First-principles data

1. HfTi5N6 [P-1], +1.2% biaxial strain in the (100) plane: MACE-MPA-0 (machine-learned potential) E(ε) − E(0) 4.885 meV/atom, ⟨σ_∥⟩ (tension positive) 6.355 GPa
2. orthorhombic Pd₄PtCo₄Fe₃ [Pmm2], biaxially strained by -0.75% in the (010) plane: PBEsol unit-cell edge length a 3.681 angstrom, b-axis length 3.745 angstrom, lattice constant c 10.89 angstrom, theoretical density 11.33 g cm⁻³, average distance from each atom to its closest neighbor 2.568 angstrom, shortest bond length from Pd to its first coordination sphere 2.528 angstrom
3. B1 SrTe: PBE average electron effective mass 0.32 m0
4. wurtzite GaAs [P63mc], +1.2% uniaxial strain along [0001]: Tersoff (force field) atomic volume 22.7 A^3/atom [experimental value: unstrained GaAs (F-43m): volume 22.59 Å³/atom (diffraction)]